Simulation summary

At the HSE06@PBE level, Ga₂PBr (P6̄m2, no. 187) shows a computed minimum direct band gap of 1.448 eV.

At the SevenNet-l3i5 (machine-learned potential) level, LiBiO₃ (lithium bismuthate) (R3̄c, no. 167) (on the lattice of LiNbO3) shows a lowest optical-branch frequency at the BZ center (negative for an imaginary mode) of -225.2 cm⁻¹.

At the SevenNet-0 (machine-learned potential) level, CrPt₂CoO₄ (C2/m, no. 12) (-1.5% biaxial strain in the (001) plane) (remark: doubtful: it relaxed to a cell whose proportions differ from the given one's by over 8%) shows a volume of 11.8 Å^3/atom.

According to SevenNet-l3i5 (machine-learned potential), BaSrNb₂O₆ (P4/mmm, no. 123) (remark: without LO-TO splitting) has a maximum zone-center phonon frequency (no LO-TO splitting) of 554 cm⁻¹.

At the WC level, PbPd₂O₃ (Cmmm, no. 65) shows a density of electronic states g(E) within roughly 0.2 eV on either side of the Fermi level of 0.658 states/eV per atom.

At the DFT (PBE) level, LuAu₃Al₇ (R3̄c, no. 167) (-1% uniaxial strain along [11-20]) shows a computed band gap of 0.00 eV.

At the rigid-ion Morse (force field) level, GeSiO₄ (C2, no. 5) (-2.4% biaxial strain in the (001) plane) shows a volume of 16.6 Å^3/atom.

According to PET-OMat-S (machine-learned potential), InGaN₂ (P4/mmm, no. 123) has a polycrystalline shear modulus in the Voigt-Reuss-Hill approximation of 106.6 GPa, a VRH Young's modulus of 265.1 GPa, a second-order elastic constant C11 of 338.9 GPa, a second-order elastic constant C12 of 50.53 GPa, a second-order elastic constant C13 of 125.8 GPa and a second-order elastic constant C33 of 266.5 GPa.

At the PET-OMAD-S (machine-learned potential) level, WSiAs (P4/nmm, no. 129) (remark: without LO-TO splitting) shows a maximum zone-center phonon frequency (no LO-TO splitting) of 459 cm⁻¹.

At the PBE+D3 level, γ-indium monoselenide (+1% uniaxial strain along [11-20]) shows a strain-induced change in total energy of 0.476 meV/atom and a uniaxial stress (tension positive) of 0.505 GPa.

At the PBE0@PBE level, Pb₃ZrO₅ (I4/mcm, no. 140) (at 6 GPa) shows a computed minimum direct band gap of 3.168 eV.

At the mBJ level, Mg₂CdZnSe₄ (P4mm, no. 99) shows a computed band gap of 1.18 eV.

At the DFT-LDA level, Ga₅AlP₅As (Cm, no. 8) (+1% biaxial strain in the (001) plane) shows a distance from aluminum to the furthest atom in its first coordination sphere of 2.506 Å and a strain perpendicular to the (001) plane of -0.701 %.

At the GFN1-xTB (tight binding) level, 4H-SiC (P63mc) (+1% biaxial strain in the (11-20) plane) shows a directionally averaged hole effective mass (harmonic mean) of 1.002 m_e, a strain-induced change in total energy of 3.163 meV/atom and an average in-plane stress (tensile positive) of 4.438 GPa. Experiment gives unstrained SiC (4H, P63mc) a hole mass of 1 m_e (300 K).

According to DFT (PBEsol), a 2D sheet of ZrSSe has a me* of 0.40 m_e.

At the DFT-LDA level, AgCuMn₂As₂ (Pmm2, no. 25) (remark: doubtful: it includes the strain energy of another functional's geometry) shows a heat of formation of 0.17 eV/atom.

According to HSE06 hybrid DFT, HfSiO₄ (hafnium silicate) (F4̄3m, no. 216) has a computed band gap of 7.34 eV. Experimentally, HfSiO4 (amorphous) has a band gap of 6.0 eV.

At the rigid-ion Morse (force field) level, Sr₂ZrSnO₆ (I4/m, no. 87) (+1.5% biaxial strain in the (001) plane) shows a strain-induced change in total energy of 5.525 meV/atom and an average in-plane stress (tensile positive) of 4.193 GPa.

According to r2SCAN meta-GGA, BaCrO₃ (P3̄m1, no. 164) has a total magnetic moment per atom of 0.20 Bohr magnetons per atom.

According to AM05, zinc-blende GaP (F-43m) has a Poisson's ratio (Voigt–Reuss–Hill average) of 0.235, a hardness (Vickers, empirical estimate) of 7.992 GPa, a speed of sound (longitudinal, polycrystalline) of 6.082 km/s, an aggregate shear-wave velocity VS of 3.581 km/s and a Debye temperature ΘD from the average sound velocity of 433.4 K. As measured, it has a Poisson's ratio of 0.31 (single crystal), a Knoop hardness of 945 kgf/mm² (sphalerite, 25 g load), a longitudinal speed of sound of 6.3 km/s, a transverse speed of sound of 3.75 km/s and a Debye temperature of 450 K (zincblende, 0 K).

According to DFT (PBE), Cd₂HfSnO₆ (R3, no. 146) has a me* of 0.25 m_e.

According to SevenNet-0 (machine-learned potential), ZrNbSi₄ (Amm2, no. 38) has a volume of 16.1 Å^3/atom.

According to DFT (PBE), a 2D sheet of Hf₃TiSe₈ (-0.5% uniaxial strain in its plane, at right angles to a shortest lattice vector) (remark: doubtful: the gap is so narrow that the bands may be inverted) has a me* of 0.39 m_e.

At the r2SCAN meta-GGA level, cassiterite (tin dioxide) (-0.8% biaxial strain in the (001) plane) shows a directionally averaged hole effective mass (harmonic mean) of 1.406 m_e, a strain-induced change in total energy of 1.590 meV/atom and an average in-plane stress (tensile positive) of -2.659 GPa.

According to DFT (PBEsol), Sc₃AlGaN₅ (Cm, no. 8) has a heat of formation of -1.50 eV/atom.

According to DFT (PBE), LaScO₃ (lanthanum scandate) (P3m1, no. 156) has a me* of 1.83 m_e.

At the PET-OMAD-S (machine-learned potential) level, TiAl₂ (Cmmm, no. 65) shows a lowest optical-branch frequency at the BZ center (negative for an imaginary mode) of 213.6 cm⁻¹.

According to DFT (PBEsol), MgZn₂O₃ (P3̄m1, no. 164) has a unit-cell edge length a of 3.012 Å, a lattice parameter c of 7.343 Å, a ρ of 5.846 g cm⁻³, an avg. NN distance rNN of 2.119 Å, a minimum first-shell coordination distance d_min of Zn of 2.134 Å and a distance from zinc to the furthest atom in its first coordination sphere of 2.142 Å.

According to DFT (PBE), Sn₂SiGe₃ (P3m1, no. 156) has a unit-cell edge length a of 4.221 Å, a lattice parameter c of 21.12 Å, a ρ of 4.928 g cm⁻³ and an avg. NN distance rNN of 2.552 Å.

According to DFT-LDA, Cs₂AgSbI₆ (cesium silver antimony iodide) (P4/mmm, no. 123) (remark: doubtful: it includes the strain energy of another functional's geometry) has a heat of formation of -1.05 eV/atom.

At the rev-vdW-DF2 level, IrPtP₂F₂ (P3m1, no. 156) (at 1.5 GPa) shows a density of electronic states g(E) within roughly 0.2 eV on either side of the Fermi level of 0.545 states/eV per atom.

At the DFT (PBE) level, hexagonal diamond Sn (P63/mmc) shows a volume of 36.7 Å^3/atom. Experimentally, Sn (I41/amd) has a volume of 27.05 Å³/atom (diffraction).